DFT results

Within HSE06, Sr$_{8}$PtSi$_{2}$O$_{14}$ (space group C2) is found to have a calculated smallest valence-to-conduction band separation at the same k-point of 4.09 eV.

cubic Pb$_{2}$ScTaO$_{6}$ was studied in HSE06, where its calculated smallest valence-to-conduction band separation at the same k-point equals 3.65 eV, its calculated SOC-corrected band gap equals 3.26 eV and its ρ$_{calc}$ equals 9.13 g/cm3.

α-GeS was studied in HSE06, where its calculated smallest valence-to-conduction band separation at the same k-point equals 1.71 eV and its calculated SOC-corrected band gap equals 1.71 eV. Experimentally, it has a smallest direct gap of 1.6 eV (single crystal, room-temperature absorption) and a band gap of 1.65 eV.

orthorhombic SmInO$_{3}$ was studied in HSE06 (remark: 4f levels left out), where its calculated smallest valence-to-conduction band separation at the same k-point equals 4.27 eV and its calculated SOC-corrected band gap equals 4.27 eV. When it is measured, the optical gap is 4.12 eV (powder, diffuse reflectance).

Within HSE06, NaAgF$_{4}$ (space group I4/mcm) is found to have a calculated smallest valence-to-conduction band separation at the same k-point of 3.50 eV.

Ag$_{2}$AlBSe$_{4}$ (space group I$\bar{4}$) was studied in HSE06, where its calculated smallest valence-to-conduction band separation at the same k-point equals 2.45 eV.

Within HSE06, PbFCl-type CaBrF (space group P4/nmm) is found to have a calculated smallest valence-to-conduction band separation at the same k-point of 6.49 eV.

Within HSE06, SrCaTi$_{2}$O$_{6}$ (space group Cmcm) is found to have a calculated smallest valence-to-conduction band separation at the same k-point of 3.60 eV and a calculated SOC-corrected band gap of 3.57 eV.

Cd$_{2}$V$_{2}$O$_{7}$ (space group Fd$\bar{3}$m) was studied in HSE06, where its calculated smallest valence-to-conduction band separation at the same k-point equals 2.73 eV and its calculated SOC-corrected band gap equals 2.40 eV.

matlockite-type BaIF (space group P4/nmm) was studied in HSE06, where its calculated smallest valence-to-conduction band separation at the same k-point equals 5.06 eV.

Te2O5 (space group P21) was studied in HSE06, where its calculated smallest valence-to-conduction band separation at the same k-point equals 3.37 eV.

Within HSE06, CaZn$_{2}$F$_{6}$ (space group Pbcn) is found to have a calculated smallest valence-to-conduction band separation at the same k-point of 7.00 eV.

Within HSE06, monoclinic AgO is found to have a calculated smallest valence-to-conduction band separation at the same k-point of 1.35 eV, a calculated SOC-corrected band gap of 1.07 eV, a ρ$_{calc}$ of 7.35 g/cm3 and an E$_{compound}$ − E$_{competing}$ phases of 150 meV per atom. When it is measured, the band gap is 1.0 eV (lower end of a quoted experimental range) and the density is 7.4 g/cm³ (pycnometer).

BaBiBS4 (space group C2/m) was studied in HSE06, where its calculated smallest valence-to-conduction band separation at the same k-point equals 2.82 eV. Measurements on it find a band gap of 2.34 eV (experimental value quoted from Geng et al.).

CsSmCdSe$_{3}$ (space group Cmcm) was studied in HSE06 (remark: 4f levels left out), where its calculated smallest valence-to-conduction band separation at the same k-point equals 3.04 eV and its calculated SOC-corrected band gap equals 2.92 eV. Experimentally, CsSmCdSe3 (Cmcm) has a band gap of 2.45 eV (single crystal, (001) face).

AgHg$_{2}$BS$_{4}$ (space group Pmn2$_{1}$) was studied in HSE06, where its calculated smallest valence-to-conduction band separation at the same k-point equals 1.66 eV, its calculated SOC-corrected band gap equals 1.65 eV, its ρ$_{calc}$ equals 6.45 g/cm3 and its E$_{compound}$ − E$_{competing}$ phases equals 24 meV per atom.

Ag2ZnGeTe2Se2 (space group P1) was studied in HSE06, where its calculated smallest valence-to-conduction band separation at the same k-point equals 1.08 eV and its calculated SOC-corrected band gap equals 0.96 eV.

Within HSE06, PrZnAsO (space group P4/nmm) (remark: 4f levels left out) is found to have a calculated smallest valence-to-conduction band separation at the same k-point of 1.51 eV and a calculated SOC-corrected band gap of 1.40 eV. Experiment gives it a band gap of 1.9 eV (optical).

Within HSE06, Ba$_{3}$Ca$_{2}$Si$_{2}$N$_{6}$ (space group C2/c) is found to have a calculated smallest valence-to-conduction band separation at the same k-point of 2.81 eV, a ρ$_{calc}$ of 4.72 g/cm3 and an E$_{compound}$ − E$_{competing}$ phases of -30 meV per atom.

C$_{5}$H$_{7}$ON$_{3}$S·3H$_{2}$O (space group P$\bar{1}$) was studied in HSE06, where its calculated smallest valence-to-conduction band separation at the same k-point equals 4.40 eV.

NaHoHf$_{2}$O$_{6}$ (space group Imm2) was studied in HSE06 (remark: 4f levels left out), where its calculated smallest valence-to-conduction band separation at the same k-point equals 6.07 eV.

Within HSE06, C$_{2}$HN$_{7}$O$_{6}$ (space group P2$_{1}$/c) is found to have a calculated smallest valence-to-conduction band separation at the same k-point of 4.81 eV.

Within HSE06, AlSiCN (space group P3m1) is found to have a calculated smallest valence-to-conduction band separation at the same k-point of 1.50 eV, a ρ$_{calc}$ of 3.18 g/cm3 and an E$_{compound}$ − E$_{competing}$ phases of 503 meV per atom.

Mg$_{3}$ZnS$_{4}$ (space group P3m1) was studied in r2SCAN, where its calculated smallest valence-to-conduction band separation at the same k-point equals 3.31 eV.